Within PBEsol, AgW6 (Fmmm, No. 69) ((100) in-plane biaxial strain of -0.8%) is found to have a lattice constant a of 3.180 Å, a lattice constant b of 4.401 Å, a lattice constant c of 31.46 Å, a density of 18.27 g/cm³, a mean distance to the nearest neighbour of 2.709 Å and a shortest distance from Ag to its first shell of neighbours of 2.715 Å.
Within PBEsol, CuTa (C2/m, No. 12) is found to have a lattice constant a of 12.48 Å, a lattice constant b of 4.142 Å, a lattice constant c of 6.661 Å, a density of 13.56 g/cm³, a mean distance to the nearest neighbour of 2.497 Å and a β of the conventional cell of 119.6 °.
Within PBE, Cu2NiO4 (Imma, No. 74) ((001) in-plane biaxial strain of -1.5%) is found to have a lattice constant a of 5.576 Å, a lattice constant b of 5.639 Å, a lattice constant c of 8.971 Å, a density of 5.882 g/cm³, a mean distance to the nearest neighbour of 1.921 Å and a shortest distance from O to its first shell of neighbours of 1.906 Å.
Within PBE, NbO6RuSr2 (P4/mmm, No. 123) ((110) in-plane biaxial strain of +0.8%) is found to have a lattice constant a of 4.036 Å, a lattice constant c of 8.037 Å, a density of 5.901 g/cm³, a mean distance to the nearest neighbour of 2.143 Å, a shortest distance from Nb to its first shell of neighbours of 1.968 Å and a longest distance from Nb to its first shell of neighbours of 2.018 Å.
Within PBE+U, MnO3Rb2Sn (Pnma, No. 62) is found to have a lattice constant a of 14.34 Å, a lattice constant b of 6.381 Å and a lattice constant c of 7.488 Å.
ordered Zr0.5Ti0.5S2 (P-3m1, No. 164) ((0001) in-plane biaxial strain of +1.2%) was studied in PBE+D3(BJ), where its lattice constant a equals 3.551 Å, its lattice constant c equals 11.17 Å, its density equals 3.638 g/cm³, its mean distance to the nearest neighbour equals 2.497 Å, its shortest distance from S to its first shell of neighbours equals 2.453 Å and its longest distance from S to its first shell of neighbours equals 2.540 Å.
SiSn (P3m1) (-2% biaxial strain in the (11-20) plane) was studied in PBEsol, where its lattice constant a equals 4.161 Å, its lattice constant c equals 10.28 Å, its density equals 4.656 g/cm³, its mean distance to the nearest neighbour equals 2.493 Å, its shortest distance from Si to its first shell of neighbours equals 2.329 Å and its longest distance from Si to its first shell of neighbours equals 2.573 Å.
Tl2ClBr (P4/mmm) was studied in PBE, where its lattice constant a equals 3.975 Å, its lattice constant c equals 7.946 Å, its density equals 6.931 g/cm³ and its mean distance to the nearest neighbour equals 3.422 Å.
HfO8TiV2 (Cmm2, No. 35) was studied in PBE, where its lattice constant a equals 6.526 Å, its lattice constant b equals 6.651 Å, its lattice constant c equals 6.045 Å, its density equals 5.775 g/cm³, its mean distance to the nearest neighbour equals 1.897 Å and its shortest distance from V to its first shell of neighbours equals 1.798 Å.
Within PBEsol, Hf3N8Nb5 (Fmm2, No. 42) ((001) in-plane biaxial strain of +3%) is found to have a lattice constant a of 6.192 Å, a lattice constant b of 11.31 Å, a lattice constant c of 10.23 Å, a density of 10.31 g/cm³, a mean distance to the nearest neighbour of 2.207 Å and a shortest distance from N to its first shell of neighbours of 2.189 Å.
Within PBE, Ga3Mg2Mn (Cmcm, No. 63) is found to have a lattice constant a of 5.458 Å, a lattice constant b of 8.588 Å and a lattice constant c of 8.646 Å. In experiments on it, a = 5.432 Å (single crystal, single-crystal X-ray diffraction, on the paper's own axes).
MoTa (Cmmm, No. 65) was studied in PBE, where its lattice constant a equals 3.233 Å, its lattice constant b equals 4.670 Å, its lattice constant c equals 4.477 Å, its density equals 13.60 g/cm³, its mean distance to the nearest neighbour equals 2.761 Å and its shortest distance from Mo to its first shell of neighbours equals 2.761 Å.
Within r2SCAN+rVV10, α-O2Pt (P-3m1, No. 164) is found to have a lattice constant a of 3.134 Å, a lattice constant c of 4.014 Å, a density of 11.04 g/cm³ and a mean distance to the nearest neighbour of 2.035 Å. When it is measured, a = 3.1, c = 4.16 Å (powder) and the density is 10.2 g/cm³.
Ga2HgS4 (Ama2, No. 40) was studied in r2SCAN, where its lattice constant a equals 7.771 Å, its lattice constant b equals 7.807 Å, its lattice constant c equals 10.62 Å, its density equals 4.830 g/cm³, its mean distance to the nearest neighbour equals 2.309 Å and its shortest distance from S to its first shell of neighbours equals 2.219 Å. When Ga2HgS4 (defect chalcopyrite, I-4) is measured, the density is 5 g/cm³.
ordered Ga0.5Al0.5N (P3m1, No. 156) (uniaxial [1-100] strain of -2%) was studied in PBE, where its lattice constant a equals 3.130 Å, its lattice constant c equals 10.31 Å, its density equals 4.674 g/cm³, its mean distance to the nearest neighbour equals 1.917 Å, its shortest distance from Al to its first shell of neighbours equals 1.906 Å and its longest distance from Al to its first shell of neighbours equals 1.918 Å.
Within r2SCAN, C3NbTaV (P3m1, No. 156) is found to have a lattice constant a of 3.107 Å, a lattice constant c of 7.527 Å, a density of 9.522 g/cm³ and a mean distance to the nearest neighbour of 2.170 Å.